Calculations on Sc2InN3 (Immm) with DFT (r2SCAN) yield an a-axis lattice constant of 3.238 Å, a unit cell dimension b of 4.568 Å, a cell parameter along the c axis of 9.643 Å, a density of 5.746 g/cm3, a mean nearest-neighbor separation of 2.244 Å and a d_min(Sc–first shell) of 2.225 Å.

Calculations on CsTlSe (C2/m) with DFT (r2SCAN) yield an a-axis lattice constant of 13.02 Å, a unit cell dimension b of 4.870 Å, a cell parameter along the c axis of 8.295 Å, a density of 5.484 g/cm3, a mean nearest-neighbor separation of 3.167 Å and a cell angle beta (conventional cell) of 106.6 degrees.

With DFT (r2SCAN), we obtain for MgCdSSe (P3m1) (-1.5% biaxial strain in the (0001) plane) an a-axis lattice constant of 4.110 Å, a cell parameter along the c axis of 6.905 Å, a density of 4.072 g/cm3, a mean nearest-neighbor separation of 2.517 Å, a d_min(Se–first shell) of 2.573 Å and a first-shell Se bond distance (max.) of 2.609 Å.

Calculations on Ge3Si2 (R-3m) (+4.5% (0001) biaxial strain) with DFT (r2SCAN) yield an a-axis lattice constant of 4.118 Å, a cell parameter along the c axis of 47.56 Å, a density of 3.909 g/cm3, a mean nearest-neighbor separation of 2.420 Å, a d_min(Ge–first shell) of 2.404 Å and a first-shell Ge bond distance (max.) of 2.504 Å.

With DFT (r2SCAN), we obtain for TiPt8 (I4/mmm) an a-axis lattice constant of 8.350 Å, a cell parameter along the c axis of 3.912 Å, a density of 19.59 g/cm3 and a mean nearest-neighbor separation of 2.726 Å. Experiment gives it a = 8.312, c = 3.897 Å (diffraction).

With DFT (r2SCAN), we obtain for VFePtPd (I-4m2) (remark: doubtful) an a-axis lattice constant of 3.810 Å, a cell parameter along the c axis of 7.752 Å, a density of 12.05 g/cm3 and a mean nearest-neighbor separation of 2.694 Å.

Calculations on YbHgSn (P6_3mc) with DFT (r2SCAN) (remark: doubtful: two programs disagree under PBEsol) yield an a-axis lattice constant of 4.824 Å and a cell parameter along the c axis of 7.661 Å.

Calculations on Zn2Cd4SeTe5 (P3m1) with hybrid DFT (HSE06) yield an a-axis lattice constant of 4.490 Å, a cell parameter along the c axis of 22.07 Å, a density of 5.593 g/cm3, a mean nearest-neighbor separation of 2.701 Å, a d_min(Cd–first shell) of 2.711 Å and a first-shell Cd bond distance (max.) of 2.837 Å.

With DFT (r2SCAN), we obtain for high-temperature Ru2Ge3 (+1.5% (001) biaxial strain) an a-axis lattice constant of 5.823 Å, a cell parameter along the c axis of 9.157 Å, a density of 8.986 g/cm3, a mean nearest-neighbor separation of 2.426 Å, a d_min(Ru–first shell) of 2.401 Å and a first-shell Ru bond distance (max.) of 2.701 Å. As measured, unstrained Ru2Ge3 (P-4c2) has a = 5.67, c = 9.184 Å (diffraction). As measured, unstrained Ru2Ge3 (orthorhombic Ru2Ge3 type, Pbcn) has a density of 9.23 g/cm³ (X-ray density).

Calculations on Au2SnSb (R3m) with DFT (r2SCAN) yield an a-axis lattice constant of 4.176 Å, a cell parameter along the c axis of 18.79 Å, a density of 11.14 g/cm3 and a mean nearest-neighbor separation of 2.852 Å.

Calculations on Au4Si (I-42m) with DFT (r2SCAN) yield an a-axis lattice constant of 5.705 Å, a cell parameter along the c axis of 5.537 Å, a density of 15.04 g/cm3, a mean nearest-neighbor separation of 2.493 Å, a d_min(Si–first shell) of 2.493 Å and a first-shell Si bond distance (max.) of 2.549 Å.

Calculations on LuFBr2 (Immm) with r²SCAN+D3(BJ) yield an a-axis lattice constant of 3.977 Å, a unit cell dimension b of 4.233 Å, a cell parameter along the c axis of 12.97 Å, a density of 5.381 g/cm3, a mean nearest-neighbor separation of 2.433 Å and an avg. distance from Lu to its 2 NNs of 2.117 Å.

With DFT (r2SCAN), we obtain for Pt7Ni2 (P-31m) (pressure: 2.5 GPa) an a-axis lattice constant of 4.750 Å, a cell parameter along the c axis of 6.638 Å, a density of 18.99 g/cm3, a mean nearest-neighbor separation of 2.654 Å, a d_min(Pt–first shell) of 2.652 Å and a first-shell Pt bond distance (max.) of 2.860 Å.

Calculations on Be2AsN3 (Cmc2_1) (pressure: 10 GPa) with DFT (r2SCAN) yield an a-axis lattice constant of 8.559 Å, a unit cell dimension b of 4.932 Å, a cell parameter along the c axis of 4.666 Å, a density of 4.551 g/cm3, a mean nearest-neighbor separation of 1.723 Å and a ⟨d⟩ from the As site to its 4 NNs of 1.783 Å.

With DFT (r2SCAN), we obtain for FePt2Ni (P4/mmm) ([001] axis strained uniaxially by -0.75%) an a-axis lattice constant of 3.865 Å, a cell parameter along the c axis of 3.613 Å, a density of 15.53 g/cm3, a mean nearest-neighbor separation of 2.645 Å, a d_min(Ni–first shell) of 2.645 Å and a first-shell Ni bond distance (max.) of 2.733 Å. In experiments on unstrained FePt2Ni (ferronickelplatinum, P4/mmm), a = 3.871, c = 3.635 Å and the density is 15.39 g/cm³ (calculated from X-ray cell).

Calculations on MnCo2Sn3 (Cmmm) with DFT (r2SCAN) yield an a-axis lattice constant of 5.512 Å, a unit cell dimension b of 8.849 Å, a cell parameter along the c axis of 4.363 Å, a density of 8.255 g/cm3, a mean nearest-neighbor separation of 2.622 Å and a d_min(Sn–first shell) of 2.606 Å.

With DFT (r2SCAN), we obtain for MgZnHfTiN4 (P2/m) an a-axis lattice constant of 5.312 Å, a unit cell dimension b of 3.112 Å, a cell parameter along the c axis of 5.379 Å, a density of 7.362 g/cm3, a mean nearest-neighbor separation of 2.143 Å and a cell angle beta (conventional cell) of 109.3 degrees.

With DFT (r2SCAN), we obtain for L11 PdAg (R-3m) an a-axis lattice constant of 2.825 Å, a cell parameter along the c axis of 13.84 Å, a density of 11.16 g/cm3, a mean nearest-neighbor separation of 2.825 Å and a minimum distance from Pd to any other atom of 2.825 Å.

With DFT (r2SCAN), we obtain for Mg2SiO4 (I-42d) (at 6 GPa) an a-axis lattice constant of 6.840 Å, a cell parameter along the c axis of 6.187 Å, a density of 3.228 g/cm3, a mean nearest-neighbor separation of 1.722 Å, a d_min(O–first shell) of 1.629 Å and a first-shell O bond distance (max.) of 1.629 Å. Experiment gives Mg2SiO4 (olivine, Pnma) at ambient pressure a density of 3.22 g/cm³.

Calculations on MgTaCo2 (P4/mmm) (-0.8% (001) biaxial strain) with DFT (r2SCAN) yield an a-axis lattice constant of 3.015 Å, a cell parameter along the c axis of 6.238 Å, a density of 9.461 g/cm3, a mean nearest-neighbor separation of 2.599 Å, a d_min(Mg–first shell) of 2.735 Å and a first-shell Mg bond distance (max.) of 3.119 Å.

With DFT (r2SCAN), we obtain for CdIn2SiO6 (R3) (+2.25% (0001) biaxial strain) an a-axis lattice constant of 5.427 Å, a cell parameter along the c axis of 13.81 Å, a density of 6.591 g/cm3, a mean nearest-neighbor separation of 1.932 Å, a d_min(O–first shell) of 1.817 Å and a first-shell O bond distance (max.) of 1.856 Å.

With DFT (r2SCAN), we obtain for BaSrAg2S2Se (Cm) an a-axis lattice constant of 14.75 Å, a unit cell dimension b of 4.401 Å, a cell parameter along the c axis of 6.122 Å, a density of 5.135 g/cm3, a mean nearest-neighbor separation of 2.702 Å and a cell angle beta (conventional cell) of 108.2 degrees.

With DFT (r2SCAN), we obtain for Li2Hg2PSb (R3m) an a-axis lattice constant of 4.536 Å, a cell parameter along the c axis of 22.22 Å, a density of 7.144 g/cm3, a mean nearest-neighbor separation of 2.681 Å, a d_min(Hg–first shell) of 2.617 Å and a first-shell Hg bond distance (max.) of 3.156 Å.

With DFT (r2SCAN), we obtain for ScRhPtIn (I-4m2) an a-axis lattice constant of 4.308 Å, a cell parameter along the c axis of 7.249 Å, a density of 11.30 g/cm3 and a mean nearest-neighbor separation of 2.815 Å.

With DFT (r2SCAN), we obtain for Ba2AlNbO6 (Fm-3m) (-1.2% uniaxial strain along [111]) an a-axis lattice constant of 7.956 Å, a density of 6.470 g/cm3, a mean nearest-neighbor separation of 2.138 Å, a d_min(Al–first shell) of 1.968 Å, a first-shell Al bond distance (max.) of 1.968 Å and a mean strain normal to the load axis of 0.234 %.

With DFT (r2SCAN), we obtain for GaAl2N2P (Cm) an a-axis lattice constant of 5.814 Å, a unit cell dimension b of 3.348 Å, a cell parameter along the c axis of 8.433 Å, a density of 3.695 g/cm3, a mean nearest-neighbor separation of 1.988 Å and an avg. distance from Ga to its 4 NNs of 2.012 Å.

Calculations on Ga3AlP2As2 (Pmm2) (pressure: 1.5 GPa) with DFT (r2SCAN) yield an a-axis lattice constant of 3.912 Å, a unit cell dimension b of 3.913 Å, a cell parameter along the c axis of 11.05 Å, a density of 4.399 g/cm3, a mean nearest-neighbor separation of 2.381 Å and a d_min(Ga–first shell) of 2.366 Å.

With r²SCAN+D3(BJ), we obtain for VB2F8 (C2/m) an a-axis lattice constant of 9.455 Å, a unit cell dimension b of 5.873 Å, a cell parameter along the c axis of 4.796 Å, a density of 2.861 g/cm3, a mean nearest-neighbor separation of 1.455 Å and a cell angle beta (conventional cell) of 101.8 degrees.

With DFT (r2SCAN), we obtain for CaAuAs (P-6m2) (+1.5% uniaxial strain along [1-100]) an a-axis lattice constant of 4.401 Å, a cell parameter along the c axis of 4.136 Å, a density of 7.559 g/cm3, a mean nearest-neighbor separation of 2.762 Å, a d_min(Au–first shell) of 2.522 Å and a first-shell Au bond distance (max.) of 2.528 Å.

Calculations on NbMo2Ir (Ama2) with DFT-PBEsol yield an a-axis lattice constant of 4.994 Å, a unit cell dimension b of 7.082 Å, a cell parameter along the c axis of 7.051 Å, a density of 12.70 g/cm3 and a mean nearest-neighbor separation of 2.565 Å.

Calculations on RbAsS2 (Cc) (+1% biaxial strain in the (010) plane) with DFT (r2SCAN) yield an a-axis lattice constant of 13.26 Å, a unit cell dimension b of 6.567 Å, a cell parameter along the c axis of 6.305 Å, a density of 2.846 g/cm3, a mean nearest-neighbor separation of 2.474 Å and a d_min(Rb–first shell) of 3.254 Å.

With DFT (r2SCAN), we obtain for Si5C (P3m1) (-1.6% (0001) biaxial strain) an a-axis lattice constant of 3.540 Å, a cell parameter along the c axis of 9.039 Å, a density of 2.580 g/cm3, a mean nearest-neighbor separation of 2.117 Å, a d_min(Si–first shell) of 1.914 Å and a first-shell Si bond distance (max.) of 2.342 Å.